* KIrTe2 [P63/mmc, #194]: DFT (PBEsol) C13 27.10 GPa, C33 50.13 GPa, C44 16.33 GPa, VRH Poisson's ratio 0.288, longitudinal acoustic velocity (polycrystalline average) 3.280 km s⁻¹, polycrystalline transverse sound velocity 1.789 km s⁻¹
* HfZr2Ru3 [P4/mmm, #123], -3% uniaxial strain along [001]: HSE06 hybrid DFT D(E) averaged from about 0.2 eV below to about 0.2 eV above EF 0.193 states/eV per atom, energy relative to the unstrained structure 18.62 meV per atom, uniaxial tensile stress (negative in compression) -11.76 GPa
* γ-InSe: PBEsol+D3(BJ) theoretical electronic band gap 0.29 eV; vs measured: band gap 1.35 eV (layered bulk crystal, polytype not specified, optical transmission)
* TlAlMo2O8 [P-3m1, #164]: LDA+U theoretical electronic band gap 4.31 eV
* Zn4SnGe3N8 [P1, #1]: DFT (PBEsol) mean atomic volume 11.8 Å3/atom
* SiP [R-3m, #166], +1% biaxial strain in the (0001) plane: r2SCAN+D3(BJ) (remark: doubtful: two programs disagree under rev-vdW-DF2) lattice parameter c 22.50 Å, out-of-plane strain ε⊥ for the (0001) orientation -0.509 %
* ZrAuCu [P-6m2, #187]: DFT (PBEsol) (ρλ)_avg over directions 10.62 10⁻¹⁶ Ω m², product of resistivity and electron mean free path in the ab plane 13.00 10⁻¹⁶ Ω m², product of resistivity and electron mean free path along the c direction 7.781 10⁻¹⁶ Ω m², VRH Poisson's ratio 0.339, longitudinal acoustic velocity (polycrystalline average) 4.341 km s⁻¹, polycrystalline transverse sound velocity 2.142 km s⁻¹
* Zn4TeSe3 [Cm, #8]: DFT (PBEsol) longitudinal acoustic velocity (polycrystalline average) 2.972 km s⁻¹, polycrystalline transverse sound velocity 1.425 km s⁻¹, Debye temperature from elastic constants 157.0 K